Calculated properties

CdO in P42/mnm
functional: r²SCAN
average volume per atom: 17 A^3/atom
measured: CdO (Fm-3m): volume 12.95 Å³/atom (diffraction)

RuVO4 in Cmmm
functional: LDA
average volume per atom: 10 A^3/atom